DFT results

Formula, Space group, System, experimental value, Functional, Result
Sc14Pb2N10S3, #187, -, -, r2SCAN meta-GGA, crystal density 5.19 g cm⁻³; ΔE vs. competing phases 47 meV atom⁻¹; energy of cohesion 6.03 eV/atom; DOS at EF 0.18 per eV per atom
Cu7Ge2, C2/m, -, -, r2SCAN meta-GGA, crystal density 8.92 g cm⁻³; ΔE vs. competing phases 23 meV atom⁻¹; energy of cohesion 3.86 eV/atom; DOS at EF 0.27 per eV per atom
CrMnSrCsN4, #57, -, -, DFT (PBEsol), calculated band-gap energy 0.00 eV
Ti5CN4, I4/m, -, -, r2SCAN meta-GGA, bulk elastic modulus 289 GPa
Ca7Al4Ge6, Cmmm, -, -, r2SCAN meta-GGA, modulus of rigidity 38 GPa; elastic modulus (E) 92 GPa
ZrTaS4, Pmc21, -, -, rev-vdW-DF2, crystal density 5.28 g cm⁻³; ΔE vs. competing phases 41 meV atom⁻¹; DOS at EF 0.35 per eV per atom
BAs, #186, -, "BAs (cubic (zinc blende), F-43m): band gap = 1.82 eV (single crystal, 300 K, UV-visible absorption); BAs (zinc blende, F-43m): smallest direct gap = 4.12 eV (300 K, spectroscopic ellipsometry)", HSE06 hybrid DFT, calculated direct gap Eg^dir 3.24 eV; calculated E_gap with SO coupling 1.84 eV
Sn5Ni2, #129, -, -, r2SCAN meta-GGA, net magnetization 0.00 μ_B/atom
Mo2TiZrO10, #2, -, -, G0W0 from r2SCAN, calculated G₀W₀ quasiparticle band gap 3.85 eV
CsCa2Cl5, Cmmm, -, -, HSE06 hybrid DFT, calculated direct gap Eg^dir 6.59 eV
ordered Ga0.25Al0.75P, #156, -, -, evGW0 from r2SCAN, minimum vertical QP gap in eigenvalue-only self-consistent GW with fixed W (evGW0) 3.11 eV
CdTa3P2S2, #189, -, -, r2SCAN meta-GGA, bulk elastic modulus 100 GPa
Nb8Sr3CsO16, #2, -, -, r2SCAN meta-GGA, bulk elastic modulus 136 GPa
NiB, #63, -, volume = 8.02 Å³/atom (diffraction), revTPSS, volume per atom 7.8 Å^3/atom
GaOsSc2(311) slab, #225, -, -, r2SCAN meta-GGA, surface energy per unit area 1.75 J/m²
Pb2SrTeSe2(01-12) slab, #164, -, -, r2SCAN+rVV10, ionization potential 4.58 eV
Sr3Ru4O12, I4/mmm, (100) surface, -, r2SCAN meta-GGA, surface energy per unit area 1.08 J/m²
AuPd2Hf, #139, -, -, r2SCAN meta-GGA, bulk elastic modulus 188 GPa
BiTlS2(100) slab, #227, -, -, the study of adsorption in HSE06+D4 (starting from r2SCAN's structures), oxygen adsorption energy E_ads at the HSE06-D4 level 1.96 eV; sulfur adsorption energy E_ads at the HSE06-D4 level 0.64 eV; ΔE_O* − ΔE_S* at the HSE06-D4 level 1.32 eV
WRbO3, #194, -, -, r2SCAN+rVV10, volume per atom 13.9 Å^3/atom
MgO, Fm-3m, -, formation enthalpy = -601 kJ/mol (298 K), r2SCAN+rVV10, ΔEf -3.05 eV/atom
Pd3Se2(10-11) slab, #155, slab: large, -, the study of adsorption in BEEF-vdW (on RPBE's structures), BEEF-vdW ensemble spread of the C* binding energy 0.25 eV; Bayesian error estimate for the CH3 adsorption energy (BEEF-vdW) 0.19 eV; Bayesian error estimate (BEEF-vdW) for the difference in carbon and CH3 adsorption energies 0.22 eV
Pd5Fe4Lu6(100) slab, #65, -, -, r2SCAN meta-GGA, surface energy per unit area 1.56 J/m²
ordered GeSe1.5S0.5, #142, -, -, r2SCAN+rVV10, ΔEf -0.31 eV/atom